compound & symmetry & case & lab value & functional & remark & result \\
\hline
Cr3Rb4Cl10 & P-1 & - & - & r²SCAN+U+rVV10 & the magnetic order is undecided & total magnetic moment per atom 0.2 Bohr magnetons per atom \\
Na3BO3 & P63/m & - & - & hybrid DFT (HSE06) & - & computed minimum direct energy gap 4.45 eV \\
MoScPr2O6 & P2_1/c & - & - & DFT (r2SCAN) & - & ρ_calc 6.55 g cm⁻³; decomposition energy (negative if stable) 52 meV atom⁻¹ \\
NiHoC2 & Amm2 & - & volume = 11.90 Å³/atom (diffraction) & DFT (PBE) & - & volume per atom 12 Å³ per atom \\
TiCl3 (titanium trichloride) & C2/c & - & TiCl3 (phase not stated): density = 2.66 g/cm³ (298 K) & r²SCAN+U+rVV10 & - & ρ_calc 2.88 g cm⁻³ \\
Na2CuFe3O8 & P1 & - & - & DFT (r2SCAN) & - & ρ_calc 4.19 g cm⁻³; cohesive energy 4.48 eV atom⁻¹ \\
DyLiS2 & R-3m & - & - & DFT (PBEsol) & 4f moments left out & total magnetic moment per atom 0.0 Bohr magnetons per atom \\
orthorhombic antimony triselenide & - & - & density = 5.81 g/cm³ (orthorhombic) & r²SCAN+D4 & - & ρ_calc 5.68 g cm⁻³; decomposition energy (negative if stable) -52 meV atom⁻¹ \\
Ti2Mn2AuAl & C2/m & - & - & DFT (r2SCAN) & - & total magnetic moment per atom 0.6 Bohr magnetons per atom \\
LaAuSn & P63mc & - & - & DFT (r2SCAN) & - & volume per atom 26 Å³ per atom \\
PrRbO2 & Cmcm & permittivity: PBEsol & - & an optimally tuned hybrid (PBE-based, from PBEsol's permittivity) & 4f levels left out & computed band gap indirectness (E_dir − E_g) from the optimally tuned hybrid 0.07 eV; SR exact-exchange weight from optimal tuning 24.8 %; spread of the Wannier function used for tuning 1.45 Å² \\
CsNbO3 (cesium niobate) & P4mm & - & - & DFT (r2SCAN) & - & computed minimum direct energy gap 3.00 eV \\
Ti2O3F & Imm2 & - & - & DFT (r2SCAN) & - & volume per atom 12 Å³ per atom \\
NbBaO2N & Pmc2_1 & - & - & r²SCAN+rVV10 & - & total magnetic moment per atom 0.0 Bohr magnetons per atom \\
OsLaKO6 & P312 & - & - & DFT (r2SCAN) & - & total magnetic moment per atom 0.0 Bohr magnetons per atom \\
CrCoLiF6 & Cmmm & - & - & r²SCAN+U & - & ΔH_f -2.9 eV atom⁻¹ \\